First-principles data

| Crystal | Symmetry | Theory | Remark | Calculated bandgap energy [eV] | experiment |
|---|---|---|---|---|---|
| CaMnO$_3$ (calcium manganite) | Imma | DFT-HSE06 | - | 2.34 | CaMnO3 (Pnma): band gap 1.55 eV (onset of optical conductivity) |
| Cs$_2$MoI$_6$ | Fm$\bar{3}$m | DFT-HSE06 | - | 0.46 | - |
| CaRhP | P2$_1$/c | DFT-HSE06 | - | 0.00 | - |
| BiTiSbO$_6$ | P312 | DFT-HSE06 | - | 3.13 | - |
| SmSeCl | Pmmn | DFT-HSE06 | 4f levels left out | 3.20 | - |
| SrGa$_2$GeO$_6$ | C2/c | DFT-HSE06 | - | 4.30 | - |
| Tc$_2$O$_7$ (technetium heptoxide) | Pbca | DFT-HSE06 | - | 3.99 | - |
| Fe$_6$AlSi | Cmmm | DFT-r2SCAN | - | 0.00 | - |
| ScPdP | Pnma | DFT-HSE06 | - | 0.00 | - |
| RaTiF$_6$ | R$\bar{3}$m | DFT-HSE06 | - | 6.79 | - |
| C$_{19}$H$_{15}$ClN$_4$O | Cc | DFT-HSE06 | - | 3.58 | - |
| Ta$_3$Fe$_5$B$_2$ | P4/mbm | DFT-r2SCAN | - | 0.00 | - |
| LaCuGa$_2$Si | Imm2 | DFT-r2SCAN | - | 0.00 | - |
| C8H10O3 | P-1 | DFT-HSE06 | - | 4.41 | - |
| Li$_2$BaTiS$_4$ | I$\bar{4}$2m | DFT-HSE06 | - | 3.17 | - |
| Sr$_3$Fe$_2$MoO$_9$ | P$\bar{3}$m1 | DFT-HSE06 | - | 2.96 | - |
| C$_6$ON$_4$ | P2$_1$/c | DFT-HSE06 | - | 5.80 | - |
| Sn$_2$VF$_6$ | P$\bar{3}$m1 | DFT-HSE06 | - | 2.20 | - |
| Cl4F2In2U | C2/m | r²SCAN+rVV10 | - | 1.31 | - |
| BaGeReO6 | P312 | DFT-HSE06 | - | 1.99 | - |
| Mg3BN3 | P4/mmm | DFT-HSE06 | - | 1.26 | - |
| PbMnCr$_2$O$_8$ | C2/m | DFT-HSE06 | - | 2.22 | - |
| Tl$_2$YBiS$_4$ | P2/m | DFT-HSE06 | - | 1.31 | - |
| Cs2K3CuAs2 | P63/mmc | DFT-HSE06 | - | 0.88 | - |